At the revPBE level, AlIn2Sc2N5 (R3m, No. 160) shows a computed Eg (direct) of 1.636 eV. According to LAK, LuY2LaO6 (P3m1, No. 156) (+4.5% [0001] uniaxial strain, lateral dimensions fixed) has a computed Eg (direct) of 4.752 eV. According to rev-vdW-DF2, GaYN2 (R-3m, No. 166) (keeping the YInN2 lattice) has a computed Eg (direct) of 0.790 eV. According to GLLB-SC, SrHfO3 (strontium hafnate) (Imma, No. 74) (+1% [100] uniaxial strain, lateral dimensions fixed) has a computed Eg (direct) of 7.220 eV. In experiments on SrHfO3 (Pnma), the band gap is 6.1 eV (film, spectroscopic ellipsometry). According to HSE06, scheelite-type potassium pertechnetate (I4_1/a, No. 88) has a computed Eg (direct) of 4.753 eV. According to PBE, Ti2HfGeO8 (Pmmm, No. 47) has a computed Eg (direct) of 1.340 eV. According to rVV10, AlBN2 (Pmm2, No. 25) has a computed Eg (direct) of 2.691 eV. According to PBE+D3(BJ), Mo3WS8 (Pmm2, No. 25) ((010) biaxial strain, ε = -3%) has a computed Eg (direct) of 1.190 eV. At the PBE0@PBE level, wurtzite magnesium oxide shows a computed Eg (direct) of 5.791 eV. Experiment gives MgO (rock-salt, Fm-3m) a band gap of 7.8 eV (approximate). At the HSE06@PBE level, a sheet of WMoO6 (+0.8% biaxial strain in its plane) shows a computed Eg (direct) of 4.192 eV. According to HSE06, Al3PAs2 (Cmc2_1, No. 36) has a computed Eg (direct) of 2.758 eV. According to rev-vdW-DF2, SnGeSSe (Pm) (+2% biaxial strain in the (001) plane) has a computed Eg (direct) of 1.012 eV. At the AM05 level, tetragonal lead titanate (pressure: 16 GPa) shows a computed Eg (direct) of 1.487 eV. According to HSE06@PBE, AlGa2As3 (P3m1, No. 156) (keeping the Ga2AlP3 lattice) has a computed Eg (direct) of 2.444 eV. At the LDA level, ZnMgO2 (Cm, No. 8) ((001) plane strained biaxially by +1.5%, remaining dimensions unchanged) shows a computed Eg (direct) of 1.963 eV. In the lab, ZnMgO2 (alloy, P63mc) shows a band gap of 4.5 eV (film). At the HSE06@PBE level, SnGeSi4O12 (C2) shows a computed Eg (direct) of 5.547 eV. At the PBE0@PBE level, Zn2CdO3 (Cm, No. 8) ([100], [010] shear strain component = +1.5%) shows a computed Eg (direct) of 2.519 eV. According to HSE06@PBE, In4GaP5 (Imm2) (+3% uniaxial strain along [001]) has a computed Eg (direct) of 1.337 eV. Experimentally, unstrained Ga0.2In0.8P (alloy, F-43m) has a band gap of 1.54 eV (single crystal, 300 K, direct, absorption). According to LDA, AlYN2 (I4_1/amd, No. 141) (pressure: 9 GPa) has a computed Eg (direct) of 1.016 eV. According to HSE06@PBE, thortveitite-type indium germanate ((001) biaxial strain, ε = +3%) has a computed Eg (direct) of 3.473 eV. As measured, unstrained In2Ge2O7 (C2/m) has a band gap of 4.43 eV. According to HSE06@PBE, spinel ZnIn2O4 (Fd-3m) (+2% uniaxial strain along [111]) has a computed Eg (direct) of 2.582 eV. At the HSE06@PBE level, HgZnSSe (R3m, No. 160) shows a computed Eg (direct) of 1.209 eV. According to PBE, HgCd3Te4 (Pm, No. 6) has a computed Eg (direct) of 0.175 eV. Experiment gives Cd0.75Hg0.25Te (alloy, F-43m) an optical gap of 1.03 eV (film, electrodeposited, annealed at 300 C, optical absorption). At the HSE06@PBE level, In2AlP2As (P3m1) (-1.5% biaxial strain in the (0001) plane) shows a computed Eg (direct) of 1.578 eV.